First-principles data

formula  symmetry  case  functional  remark  result  expt.
Pt2NiGa  P4/mmm  shear strain of +4.5% between the [001] and [100] directions  MACE-MPA-0 (machine-learned potential)  -  elastic strain energy 7.817 meV atom⁻¹; τ_shear 3.984 GPa  -
In2GaAlSb4  P-4m2  -  SCAN0  -  computed electronic band gap 1.44 eV  -
Cu2Zn3  R-3m  -  PET-MAD-S 1.6 (machine-learned potential)  -  VRH shear modulus G 33.19 GPa; Young's modulus E in the Hill approximation 90.51 GPa; elastic constant C11 205.8 GPa; elastic constant C12 79.15 GPa; elastic constant C13 48.31 GPa; elastic constant C33 230.7 GPa  -
Mg2ZnY2Mn  I4mm  -  hybrid DFT (HSE06)  -  ΔEf -0.11 eV per atom  -
half-Heusler NbIrSn  -  under biaxial strain of -0.8% in the (001) plane  DFT (r2SCAN)  -  computed electronic band gap 0.85 eV  -
Zn2SnSiO6  R3  -  DFT (r2SCAN)  -  lowest q = 0 optical phonon frequency ν_opt (minus sign if imaginary) 120.3 cm-1  -
MgCdO2  R-3m  +2% biaxial strain in the (0001) plane  DFT-LDA  -  computed smallest valence-to-conduction band gap at the same k-point 1.928 eV  -
AuCu3Zn4  P4/mmm  -  DFT (PBEsol)  without LO-TO splitting  highest-frequency Γ mode without LO–TO splitting 213 cm-1  -
ZrSeS  Cm  -  DD-RSH-CAM  -  computed electronic band gap 1.31 eV  ZrSeS (alloy, P-3m1): band gap = 1.32 eV (optical absorption)
As4O2S2TeSe  Cm  -  rVV10  -  effective mass of electrons 0.35 m₀  -
ordered Cu2Sn0.5Si0.5S3  Cm  -  DFT (r2SCAN)  -  unit-cell parameter a 6.468 Å; unit cell dimension b 11.18 Å; length of lattice vector c 6.209 Å; density 4.389 g/cm3; mean NN distance 2.232 Å; conventional unit-cell parameter β 90.43 °  -
Ba2AgN  R3m  -  DFT (r2SCAN)  -  ΔEf -0.45 eV per atom  -
GaB4N3P2  Imm2  -  vdW-DF-cx  -  atomic volume 9.4 Å³/atom  -
Mg2AlBiO6  R3  -  DFT (PBEsol)  -  ΔEf -2.17 eV per atom  -
C40 tantalum digermanide  -  -  PET-MAD-S 1.6 (machine-learned potential)  -  atomic volume 15.9 Å³/atom  volume = 15.79 Å³/atom (diffraction)
BaSrH3Br  C2/m  -  hybrid DFT (HSE06)  -  computed electronic band gap 2.99 eV  -
ordered Ti0.75Hf0.25Al2  P3m1  -  hybrid DFT (HSE06)  -  DOS within ~0.4 eV of EF 0.281 states/eV per atom  -
Cr2AlB  P63/mmc  -1.6% uniaxial strain along [11-20]  PBEsol+DMFT  -  largest persistent d-electron local moment in the paramagnet 0.335 μ_B; largest instantaneous d-shell moment m_inst 1.923 μ_B; quasiparticle mass enhancement factor m*/mb 1.326  -
AgMnAlTe3  Cm  -  r2SCAN+rVV10  not the ground state  largest local spin magnetic moment μ_spin 4.489 μ_B  -
scandium tantalate  P21/c  -  DFT (PBEsol)  -  vt (polycrystal) 3.855 km s⁻¹; Debye characteristic temperature from elastic data 562.0 K  -
Ga3N2As  P3m1  -  rev-vdW-DF2  -  DOS within ~0.4 eV of EF 0.143 states/eV per atom  -
Zr4Ni4AlGaSb2  I-4  -  DFT (PBEsol)  -  vt (polycrystal) 3.298 km s⁻¹; Debye characteristic temperature from elastic data 418.4 K  -
Si3As4  P-43m  -  DFT (PBEsol)  -  lowest q = 0 optical phonon frequency ν_opt (minus sign if imaginary) 88.91 cm-1; lattice thermal conductivity at 300 K, averaged over x, y and z 13.56 W m⁻¹ K⁻¹; orientation-averaged phonon thermal conductivity at 300 K for isotopically pure material 13.73 W m⁻¹ K⁻¹  -
bulk Janus 3R-MoSSe  -  at a pressure of 2 GPa  rev-vdW-DF2  without LO-TO splitting  highest-frequency Γ mode without LO–TO splitting 432 cm-1  MoSSe (Janus 2H-type monolayer, P3m1): highest zone-centre phonon = 441 cm⁻¹ (monolayer, 298 K, Raman)